Calculations on TaW2Mo2 in R-3m with r2SCAN yield a V/N of 16.2 Å³/atom.
Calculations on BiGaTeO6 in P312 with SevenNet-l3i5 (machine-learned potential) yield a V/N of 13.3 Å³/atom.
Calculations on HfZr7V6Fe6W4 in R3m with MACE-MPA-0 (machine-learned potential) yield a V/N of 16.4 Å³/atom.
With PBEsol, we obtain for CaCO3 in P-1 a V/N of 11.9 Å³/atom. Experimentally, CaCO3 (P-1) has a volume of 12.03 Å³/atom (295 K, diffraction).
With MACE-MPA-0 (machine-learned potential), we obtain for TiTaO4 in P2/c a V/N of 11.4 Å³/atom.
Calculations on Zn3Cd3S2SeTe3 in Cm with OFR2 yield a V/N of 26.7 Å³/atom.
With MACE-MPA-0 (machine-learned potential), we obtain for Ta2WMoC4 in P3m1 a V/N of 10.9 Å³/atom.
With PET-OMat-S (machine-learned potential), we obtain for HfTi2V2N5 in I4/mmm a V/N of 9.8 Å³/atom.
With rVV10, we obtain for PbBi2Po4 in R-3m a V/N of 38.3 Å³/atom.
Calculations on SrMgCl4 in Cmmm with PBEsol yield a V/N of 26.8 Å³/atom.
Calculations on BaSr4O5 in C2/m with rigid-ion Morse (force field) yield a V/N of 17.7 Å³/atom.
With r2SCAN, we obtain for Li4Ba4Bi3Sb in I4mm a V/N of 32.3 Å³/atom.
With HSE06, we obtain for Cs2Na2LiBr5 in C2/m a V/N of 34.4 Å³/atom.
Calculations on SrTiN2 in P4/nmm with r2SCAN+SOC yield a V/N of 14.5 Å³/atom.
Calculations on CaZnSi2N4 in I-4 with HSE06 yield a V/N of 11.2 Å³/atom.
With r2SCAN, we obtain for Sr4Pt2Cd6Al7Ga in I-42m a V/N of 22.9 Å³/atom.